Simulation summary

Within r²SCAN, a substitutional N impurity at the S site in KScS$_2$ (space group R$\bar{3}$m) (N doping level: 5.56%) is found to have a calculated largest spacing between adjacent energy levels near the Fermi level of 2.227 eV and a calculated energy gap between occupied and unoccupied states of 0.000 eV.
In the lab, CuCr2O4 (I41/amd) shows a = 6.033, c = 7.758 Å (powder, 199 K, neutron diffraction). Within r²SCAN, CuCr$_2$O$_4$ (copper(II) chromite) (space group I4$_1$/amd) (remark: doubtful: the cell's symmetry or starting geometry may have kept it from a lower structure) is found to have a cell parameter a of 5.869 Å and a unit cell dimension c of 8.291 Å.
A neutral W vacancy (site 3 of 3) in TaW7 (space group R-3m) (32-atom cell, W-rich) was studied in r²SCAN, where its ΔE$_f$ equals 4.47 eV.
Within r²SCAN, AuAg4 (space group R-3m) is found to have a D(E) averaged from about 0.2 eV below to about 0.2 eV above E$_F$ of 0.254 states/eV per atom.
A neutral Ga vacancy in Zr$_2$Ni$_4$GaSb (space group P$\bar{3}$m1) (supercell size: 32 atoms) was studied in r²SCAN, where its D(E) averaged from about 0.4 eV below to about 0.4 eV above E$_F$ equals 0.577 states/eV per atom.
KCa$_2$BiO$_5$ (space group Immm) was studied in PBEsol, where its low-frequency dielectric constant equals 26.2.
Within LDA, a neutral Sr vacancy in Sr2TlSbO6 (space group R-3) (30-atom cell) (remark: doubtful: the moment doesn't fit the electron count, so bands are partly filled on this k-mesh) is found to have a total spin moment per cell of 1.829 μB and a largest atomic spin magnetic moment of 0.256 μB.
O substituting for N (site 2 of 2) in Ti8Al4CN3 (space group P-3m1) (16.7% O) was studied in PBEsol, where its D(E) averaged from about 0.4 eV below to about 0.4 eV above E$_F$ equals 0.445 states/eV per atom.
A neutral Al-on-vanadium antisite in V$_2$AlN (space group P6$_3$/mmc) (32-atom supercell, elemental reference states) was studied in PET-MAD-S 1.6 (machine-learned potential), where its ΔE$_f$ equals 1.02 eV.
A substitutional Te impurity at the S site (site 6 of 7) in Ag$_4$CdGe$_2$S$_7$ (space group Cc) (1 out of 14) was studied in HSE06, where its cell parameter a equals 17.72 Å, its lattice constant b equals 6.973 Å, its unit cell dimension c equals 10.71 Å, its mean distance between the dopant and its 4 nearest neighbours equals 2.750 Å and its volumetric strain based on volume per atom equals 2.344 %.
A film, in (001) orientation, of Ti$_5$WRu$_6$ (~13 Å slab cut parallel to {110} of the cubic parent structure, with Rh occupying the outermost Ru sites) was studied in PBEsol, where its E$_{vac}$ − E$_F$ equals 4.46 eV.
Within PBEsol, Ta$_3$NbRu$_5$Co (space group Cm) is found to have a D(E) averaged from about 0.4 eV below to about 0.4 eV above E$_F$ of 0.605 states/eV per atom and a ΔE$_{mix}$ vs. C2/m Nb$_4$Ru$_5$Co and C2/m Ta$_4$Ru$_5$Co of 2.953 meV atom⁻¹.
A substitutional Ge impurity at the As site (5-fold site) in Sr$_2$Pd$_4$PAs$_3$ (space group P$\bar{4}$m2) (1 out of 12) was studied in r²SCAN, where its cell parameter a equals 4.428 Å, its unit cell dimension c equals 9.984 Å, its mean distance between the dopant and its 5 nearest neighbours equals 2.521 Å and its volumetric strain based on volume per atom equals 0.067 %.
The (100) facet of SrPd$_2$Sb$_2$ (space group P4/nmm) (11.6-Å-thick slab) was studied in r²SCAN+SOC, where its E$_{vac}$ − E$_F$ equals 4.02 eV.
A substitutional Pt impurity at the Ir site in IrPd$_3$Al$_4$ (space group R3) (1 out of 4) was studied in PBEsol, where its D(E) averaged from about 0.4 eV below to about 0.4 eV above E$_F$ equals 0.362 states/eV per atom.
Within PBEsol, Sn$_3$Mg$_2$Se$_2$Te$_3$ (space group Immm) (remark: doubtful: the gap is so narrow that the bands may be inverted) is found to have an orientationally averaged effective hole mass (harmonic average) of 0.146 m_e.